DFT results

1. Ba$_3$Cr$_2$O$_8$ (space group R$\bar{3}$m): r2SCAN0 (remark: in its own antiferromagnetic order) magnetic moment 0.00 μB/atom
2. Al$_5$Er$_3$O$_{12}$ (space group Ia$\bar{3}$d): PBEsol lattice constant a 11.923 Å [measured: a = 11.98 Å (garnet)]
3. B1 CrN: revTPSS (remark: the same as without the splitting, since it is a metal in revTPSS) highest phonon at Γ with LO-TO splitting 556 cm⁻¹
4. CdI2-type NiTe$_2$: PBE+U spin moment of Ni 0.95 μB
5. w-InN: B3LYP volume 16.0 Å³/atom [measured: volume = 15.39 Å³/atom (diffraction)]
6. CHf$_2$In MAX phase: PBE+D3 formation energy -0.74 eV/atom
7. Rh2O3 (space group R-3c): PBE formation energy -0.67 eV/atom [measured: Rh2O3 (phase not stated): formation enthalpy = -383 kJ/mol (298 K)]
8. CoHoO$_3$ (space group Pnma): B3LYP lattice constant a 5.446 Å, lattice constant b 7.390 Å, lattice constant c 5.160 Å [measured: a = 5.416, b = 7.375, c = 5.144 Å (diffraction, on the paper's own axes)]
9. gray tin (Sn): BEEF-vdW (remark: without LO-TO splitting) highest zone-center phonon 168 cm-1 [measured: Sn (diamond cubic (alpha-Sn), Fd-3m): highest zone-centre phonon = 198 cm⁻¹ (film, 300 K, Raman spectroscopy)]
10. orthorhombic K$_3$S$_4$Sb: PBE0 volume 30.1 Å³/atom [measured: volume = 29.12 Å³/atom (diffraction)]
11. H-phase CSTi$_2$: r2SCAN lattice constant a 3.204 Å, lattice constant c 11.216 Å [measured: a = 3.208, c = 11.21 Å (powder, 298 K, synchrotron X-ray diffraction)]
12. SmBiW2O9 (space group Pnma): LAK formation energy -2.58 eV/atom
13. AgRb$_2$S$_4$V (space group Fddd), using the r2SCAN-rVV10 relaxed structure: TASK calculated least direct gap 1.92 eV
14. Cs$_2$PdSe$_8$ (space group I4$_1$/acd): r2SCAN+rVV10 volume 32.8 Å³/atom
15. cubic Na$_2$S: r2SCAN+rVV10 lattice constant a 6.484 Å [measured: a = 6.526 Å (antifluorite)]
16. MnPd (space group Pm-3m): PET-OMat (a learned potential that was trained on PBE), at its own relaxed structure and not DFT's (remark: in space group P4/mmm) formation energy -0.17 eV/atom
17. skutterudite CeOs$_4$P$_{12}$: HSE06+D3 calculated band gap 0.21 eV [measured: optical gap = 0.3 eV (filled skutterudite, optical)]
18. Ru2VSi (space group Fm-3m): PET-OMat (a learned potential that was trained on PBE), at its own relaxed structure and not DFT's formation energy -0.54 eV/atom
19. berndtite (S$_2$Sn) (space group P$\bar{3}$m1): r2SCAN+D3 (remark: the highest of several in any direction) LO phonon at Γ 360 cm⁻¹
20. pyrite-type RhSe$_2$ (space group Pa$\bar{3}$): revPBE magnetic moment 0.00 μB/atom
21. ClOV (space group Pmmn): PBEsol volume 16.1 Å³/atom [measured: volume = 16.44 Å³/atom (diffraction)]
22. α-Bi$_2$O$_5$Se: HSE06 formation energy -1.06 eV/atom [measured: formation enthalpy = -959.49 kJ/mol (298.15 K, determinations scatter widely, none recommended, calorimetry)]
23. Ag2MoO4 (space group Fd-3m), on the r2SCAN structure: DD-r2SCANH with spin-orbit coupling calculated least direct gap 4.18 eV [measured: optical gap = 3.38 eV (the highest of five samples, the lowest being 3.30 eV, at an unstated temperature, by diffuse reflectance, on a powder)]
24. Br$_2$Mn (space group P$\bar{3}$m1): rVV10 lattice constant a 3.872 Å, lattice constant c 6.180 Å [measured: a = 3.869 Å (CdI2 type)]